Formula	Symmetry	System	Theory	Remark	Result	experiment
rhombohedral CdHgSeTe	R3m	-	rSCAN	-	V/N 32.2 Å^3/atom	-
ZrS2	-	sheet, +3% biaxial strain in its plane	HSE06@PBE	-	electron affinity (EA) 5.43 eV	-
paraelectric hexagonal MnYO3	-	no spin	PBEsol	-	E − E_FM (FM-initialized reference) 1610 meV per Mn atom	-
zinc-blende GaSb	F-43m	-	PBEsol	without LO-TO splitting	top zone-centre optical mode 226 cm^-1	highest zone-centre phonon = 226 cm⁻¹ (by Raman scattering, on a bulk sample)